First-principles data

ZnAu5Ag4 (space group P2/m), +0.5% uniaxial deformation along [100] by r2SCAN+SOC => calculated band gap 0.0 eV
aluminum hydride (space group R-3c), P = 20 GPa by LDA => calculated band gap 2.4 eV; vs observed: AlH3 (R-3c) at ambient pressure: optical gap 3.72 eV (powder, UV-vis diffuse reflectance absorption edge)
RbYIn2Br6 (space group R3), +1.6% biaxial strain in the (10-10) plane by HSE06 => volume 41 Å³/atom
In4BP5 (space group R3m) by HSE06 (remark: doubtful) => calculated smallest direct gap 0.372 eV
Ba2TcSe4 (space group I4/mmm), +2.4% biaxial strain in the (100) plane by r²SCAN => volume 29 Å³/atom
HfZr3S4Se4 (space group P3m1) by M08-SO => calculated band gap 3.5 eV
cubic double perovskite strontium aluminum tantalate, uniaxially strained by +2% along [110], zero transverse strain by TPSSh => onset of strong absorption (10 per μm) 5.269 eV, reflectance at 589 nm 11.90 %, refractive index at 589 nm 2.053, extinction coefficient at 589 nm 0.000, refractive index at 193 nm 1.753, extinction coefficient at 193 nm 1.251
ZnCd3Mg2S6 (space group P2/m) by SevenNet-0 (machine-learned potential) => shear modulus (Hill average) 22.95 GPa, Young's modulus (Hill average) 58.66 GPa, Poisson's ratio (Hill average) 0.278, longitudinal speed of sound in a polycrystal 4.079 km/s, transverse speed of sound in a polycrystal 2.261 km/s, elastic Debye temperature 277.0 K
NiAg8 (space group I4/mmm) by PBEsol => volume 16 Å³/atom
In6Au3Pd (space group P3m1) by MACE-MPA-0 (machine-learned potential) => volume 24 Å³/atom
HfIrFeB2 (space group I-4m2) by MACE-MPA-0 (machine-learned potential) (remark: without LO-TO splitting) => highest zone-center phonon frequency 487 cm-1
U3Si2C2 (space group I4/mmm) by PBEsol => lattice constant a 3.606 Å, lattice constant c 16.52 Å, density 12.28 g/cm³, mean distance to the nearest neighbour 2.105 Å; vs observed: a = 3.574, c = 18.882 Å (single crystal, X-ray diffraction)